First-principles data

DFT (PBEsol) run on cubic perovskite potassium bismuthate, at 2 gigapascals finished: calculated energy gap = 0.0 eV; vs lab value: KBiO3 (phase not stated) at ambient pressure: band gap 2.04 eV
GLLB-SC run on CdMgSTe (R3m), +3% (101̄0) biaxial strain finished: calculated energy gap = 1.6 eV
HSE06@PBE run on K₄NaCl₅ (C2/m), +2% (001) biaxial strain finished: calculated energy gap = 6.2 eV
DFT (PBEsol) run on SnI₂ (tin(II) iodide), 2D form finished: calculated energy gap = 1.9 eV
rev-vdW-DF2 run on WO2F2 (Pmc21), +1% biaxial strain in the (100) plane finished: calculated energy gap = 2.3 eV
DFT (LDA) run on HfTaMoC₃ (P3̄m1), at 10 gigapascals finished: calculated energy gap = 0.0 eV
DFT (r2SCAN) run on MgCoNi₂C (P4/mmm) finished: calculated energy gap = 0.0 eV
GW (G0W0@PBE) run on rutile germania (P4₂/mnm), +2% (100) biaxial strain finished: calculated energy gap = 2.6 eV; vs lab value: unstrained GeO2 (rutile, P42/mnm): band gap 4.68 eV (10 K, optical absorption)
hybrid DFT (HSE06) run on GeSnS₂Se₂, 2D form, fixed ZrSnS₂Se₂ cell finished: calculated energy gap = 1.1 eV
DFT (PBE) run on MgZnO₂ (P4̄m2), +0.5% (001) biaxial strain finished: calculated energy gap = 1.9 eV; vs lab value: Mg0.5Zn0.5O (alloy): band gap 4.5 eV (film, metastable solid solution)
HSE06@PBE run on MoS₂ (molybdenum disulphide), 2D form, ε_biax = +1.6% in plane finished: calculated energy gap = 2.1 eV
GW (G0W0@PBE) run on B₂NP (P3m1) finished: calculated energy gap = 1.1 eV
DFT (PBEsol) run on Cu₂NiSn (Amm2), uniaxial [010] strain of +2.4%, laterally clamped finished: calculated energy gap = 0.0 eV
DFT (PBE) run on YLaAl₂O₆ (P3̄m1) finished: calculated energy gap = 3.4 eV
PBE0@PBE run on Al₃As₂Sb (P3m1), +0.5% (0001) biaxial strain finished: calculated energy gap = 1.7 eV
DFT (PBEsol) run on Ga₂AlSb₃ (C2/m), +1% (001) biaxial strain finished: calculated energy gap = 0.0 eV
HSE06@PBE run on PbBi2Te4, sheet finished: calculated energy gap = 1.3 eV
PBE0 run on ScInO₃ (R32), -1% (0001) biaxial strain finished: calculated energy gap = 5.3 eV
DFT (PBEsol) run on SiGeO4 (P63mc) finished: calculated energy gap = 4.0 eV
r²SCAN+D4 run on SrBiO₂I (Cmcm) finished: calculated energy gap = 3.3 eV
HSE06@PBE run on Al6P3As2Sb (C2), +1.2% shear strain between [010] and [001] finished: calculated energy gap = 1.6 eV
DFT (PBE) run on GaInN₂ (P3m1) finished: calculated energy gap = 0.5 eV; vs lab value: In0.5Ga0.5N (alloy, wurtzite, P63mc): band gap 1.75 eV (film, 295 K, optical absorption)
DFT (r2SCAN) run on In₂GaAl₂Sb₅ (Cm) finished: calculated energy gap = 0.8 eV
PW91 run on ScGaN₂ (P3m1), fixed InGaN₂ cell finished: calculated energy gap = 1.9 eV
DFT (PBE) run on WTi₃Se₅Te₃ (P3m1), at 0.5 gigapascals finished: calculated energy gap = 0.0 eV
PBE+D3 run on GaSbSeTe2 (Imm2), +0.5% uniaxial strain along [001] finished: calculated energy gap = 0.0 eV
DFT (PBE) run on MgCd₆O₇ (C2/m) finished: calculated energy gap = 0.0 eV
WC run on PbCdTe₂ (R3̄m) finished: calculated energy gap = 0.0 eV
HSE03 run on Cd₂SnMgO₄ (P4mm), at 5 gigapascals finished: calculated energy gap = 1.1 eV
PBE+D3(BJ) run on In₈Te₃Se₃S₂ (P3m1), under +3% shear between [11̄00] and [0001] (remark: doubtful: the gap is so narrow that the bands may be crossed or inverted) finished: calculated energy gap = 0.1 eV
HSE06@PBE run on ZrGe₂SiO₈ (Cmmm), +0.8% (001) biaxial strain finished: calculated energy gap = 4.0 eV
DFT (r2SCAN) run on Zn₅S₃SeTe (Imm2), under biaxial strain of -1.5% in the (001) plane, other dimensions fixed finished: calculated energy gap = 1.7 eV